Formula & Space group & Case & observed & Theory & Result \\
\hline
silicon (Si) & C2/m & +2% uniaxial strain along [100] & unstrained Si (diamond cubic, Fd-3m): band gap 1.12 eV (300 K, absorptance spectroscopy with Tauc analysis) & mBJ & calculated E_gap 0.93 eV \\
Mn3Pb & Fm-3m & on the lattice of Mn3Ge & - & r2SCAN+rVV10 & total magnetic moment per atom 1.78 μ_B/atom \\